Computed values

| crystal | space group | case | method | remark | result | experimental value |
|---|---|---|---|---|---|---|
| orthorhombic Nb (columbium) | Cccm | - | PBEsol | - | volume 17.9 Å³/atom | Nb (Im-3m): volume 17.98 Å³/atom (diffraction) |
| cubic HfZrNiCo | F-43m | in the unit cell of HfZrRuCo | r²SCAN+rVV10 | - | density of states within about 0.2 eV of the Fermi level 0.734 states/eV per atom; mean Fermi velocity 3.631 10⁵ m/s; spin polarisation near the Fermi level 7.43 %; largest spin moment on one atom 1.468 μB | - |
| monoclinic Sc<sub>2</sub>Ge<sub>2</sub>Se<sub>7</sub> | C2/m | - | MACE-MPA-0 (machine-learned potential) | - | bulk modulus 39 GPa | - |
| tetragonal Co<sub>4</sub>CuAl<sub>3</sub> | P4mm | - | MS1 | doubtful: it includes the strain energy of another functional's geometry | formation energy -0.31 eV/atom | - |
| rhombohedral Sr<sub>2</sub>ScIn<sub>3</sub>O<sub>8</sub> | R-3m | - | MACE-MPA-0 (machine-learned potential) | - | lowest optical phonon at the zone centre (negative if imaginary) 90.00 cm⁻¹ | - |
| monoclinic InB<sub>3</sub>P<sub>3</sub>As | Cm | +0.5% isotropic strain within the (001) plane | PET-OMat-S (machine-learned potential) | - | energy relative to the unstrained cell 0.471 meV/atom; mean in-plane stress, positive in tension 0.920 GPa | - |
| tetragonal SrZrN<sub>2</sub> | I-42d | pressure: 6 GPa | r2SCAN | - | volume 16.6 Å³/atom | - |
| monoclinic In<sub>2</sub>Al<sub>3</sub>N<sub>5</sub> | C2/m | -1% isotropic strain within the (001) plane | r2SCAN | - | longest distance from Al to its first shell of neighbours 2.316 Å; strain normal to the (001) plane 0.897 % | - |
| HgCd3Se2Te2 | R3m | -3% biaxial strain in the (10-10) plane | PBEsol | - | volume 30.5 Å³/atom | - |
| rhombohedral Sc<sub>2</sub>InS | R-3m | - | HSEsol | - | bulk modulus 88 GPa | - |
| orthorhombic BaCaAl<sub>4</sub>Se<sub>4</sub>Te<sub>4</sub> | C222 | - | HSEsol | - | calculated smallest direct gap 3.255 eV | - |
| hexagonal SrHOF | P6<sub>3</sub>mc | - | PBEsol+D3 | doubtful | hole mass (harmonic mean over directions) 6.789 m_e | - |
| cubic NaBaCoH<sub>6</sub> | F-43m | - | PBEsol | - | bulk modulus 37 GPa | - |
| tetragonal Co<sub>3</sub>Ni<sub>5</sub> | P4/mmm | in the unit cell of Co<sub>3</sub>Cu<sub>5</sub> | PBEsol | - | mean distance to the nearest neighbour 2.444 Å; mean distance from the Ni site to its 12 nearest neighbours 2.503 Å | - |
| Co2PtCu | P4mm | on the lattice of Co2NiCu | LDA | - | magnetic moment 0.73 μB/atom | - |
| monoclinic Mg<sub>2</sub>MnIBr<sub>5</sub> | Cm | AFM, alternating (110) planes | r²SCAN+rVV10 | - | volume 28.0 Å³/atom | - |
| CaSnCl6 | R-3 | - | r2SCAN | - | volume 26.5 Å³/atom | - |
| cubic Sr<sub>2</sub>RuAlO<sub>6</sub> | Fm-3m | +1% isotropic strain within the (001) plane | HSE06 | not the ground state | magnetic moment 0.30 μB/atom | - |
| monoclinic Bi<sub>2</sub>SSe<sub>2</sub> | C2/m | - | r2SCAN | - | hole mass (harmonic mean over directions) 0.452 m_e | - |
| monoclinic C<sub>3</sub>F<sub>3</sub>BrN<sub>2</sub>S<sub>3</sub> | P2<sub>1</sub>/m | in the unit cell of C<sub>3</sub>H<sub>3</sub>BrN<sub>2</sub>S<sub>3</sub> | PBEsol0 | - | calculated smallest direct gap 3.024 eV | - |
| tetragonal TiCrN | P4/nmm | - | PBEsol+DMFT | - | largest lasting moment of a d shell in the paramagnet 0.238 μB; largest instantaneous moment of a d shell 1.952 μB; mass enhancement of the quasiparticles 1.290 | - |
| monoclinic CdHg<sub>4</sub>Se<sub>2</sub>Te<sub>3</sub> | C2/m | pressure: 1.5 GPa | PET-MAD-S 1.6 (machine-learned potential) | - | volume 25.9 Å³/atom | - |
| monoclinic SnGeBi<sub>4</sub>Te<sub>8</sub> | Cm | - | rev-vdW-DF2 | - | volume 33.4 Å³/atom | - |
| rhombohedral Cd<sub>4</sub>La<sub>3</sub>YPd<sub>8</sub> | R-3m | - | PET-OMat-S (machine-learned potential) | - | volume 21.9 Å³/atom | - |